| Crystal | Space group | System | Functional | Remark | Highest phonon wavenumber at q = 0 (without LO–TO splitting) [cm⁻¹] | experiment |
|---|---|---|---|---|---|---|
| intermetallic InAl | Cmcm, #63 | - | DFT-PBEsol | without LO-TO splitting | 264 | - |
| MgZn5O6 | P-3m1 | at 6 GPa | r²SCAN+D3(BJ)-ATM | without LO-TO splitting | 644 | - |
| BeZnGe₂Bi₄ | I4̄, #82 | - | SevenNet-l3i5 (machine-learned potential) | without LO-TO splitting | 335 | - |
| rubidium tellurite | P321, #150 | biaxially strained by -1.5% in the (0001) plane | DFT-HSE06 | without LO-TO splitting | 795 | - |
| BaSr2CdTe4 | P2/m | - | DFT-r2SCAN | without LO-TO splitting | 150 | - |
| HfTi2AlB | P4/mmm | - | DFT-PBEsol | without LO-TO splitting | 702 | - |
| intermetallic LaYInZn | F4̄3m, #216 | - | MACE-MPA-0 (machine-learned potential) | without LO-TO splitting | 122 | - |
| indium monoselenide | C2/m, #12 | - | r²SCAN+D3(BJ) | doubtful: it relaxed to a cell whose proportions differ from the given one's by over 8%; without LO-TO splitting | 222 | InSe (gamma (layered), R3m): highest zone-centre phonon 227 cm⁻¹ (Raman) |
| CoPd3 | P4/mmm | -1% biaxial strain in the (001) plane | DFT-r2SCAN | without LO-TO splitting | 244 | - |
| scandium monotelluride | P6₃/mmc, #194 | pressure: 3 GPa | DFT-r2SCAN | without LO-TO splitting | 237 | - |
| Ni2Co3Pd | P-6m2 | -1% biaxial strain in the (11-20) plane | DFT-PBEsol | without LO-TO splitting | 316 | - |
| open-framework silicon (Si24) | - | uniaxial [010] strain of +1.6% | SevenNet-l3i5 (machine-learned potential) | without LO-TO splitting | 429 | unstrained Si (diamond, Fd-3m): highest zone-centre phonon 520.2 cm⁻¹ (single crystal, 298 K, Raman scattering) |
| chalcopyrite ZnGeSb₂ | - | (001) in-plane biaxial strain of +3%, no out-of-plane cell relaxation | PET-OMAD-S (machine-learned potential) | without LO-TO splitting | 208 | - |
| Y₅InN₆ (yttrium indium nitride) | P2/m, #10 | biaxially strained by +2.4% in the (010) plane | DFT-PBEsol | without LO-TO splitting | 544 | - |
| CaZnPH | R3̄m, #166 | - | rev-vdW-DF2 | without LO-TO splitting | 1319 | - |
| intermetallic TaZn₂ | I4/mmm, #139 | - | PET-OMAD-S (machine-learned potential) | without LO-TO splitting | 211 | - |
| SrCa₂O₃ (strontium calcium oxide) | P3̄m1, #164 | - | MACE-MPA-0+D3(BJ) (machine-learned potential) | without LO-TO splitting | 493 | - |
| K₂InCl₅ (potassium indium chloride) | C2, #5 | - | DFT-PBEsol | without LO-TO splitting | 292 | - |
| arsenic triselenide | C2/m, #12 | uniaxial [100] strain of +3%, laterally clamped | rVV10 | without LO-TO splitting | 227 | - |
| K2Li2SeTe | P4mm | +1.2% uniaxial strain along [110] | DFT-r2SCAN | without LO-TO splitting | 347 | - |
| Mg4HgSe2Te3 | Imm2 | - | DFT-HSE06 | without LO-TO splitting | 297 | - |
| magnesium chloride | I4̄2d, #122 | - | DFT-PBEsol | without LO-TO splitting | 353 | - |
| NaCsTa₂S₄ (sodium cesium tantalum sulfide) | P3̄m1, #164 | - | DFT-PBEsol | without LO-TO splitting | 378 | - |
| intermetallic Hf₂NiAu | P4mm, #99 | - | DFT-PBEsol | without LO-TO splitting | 177 | - |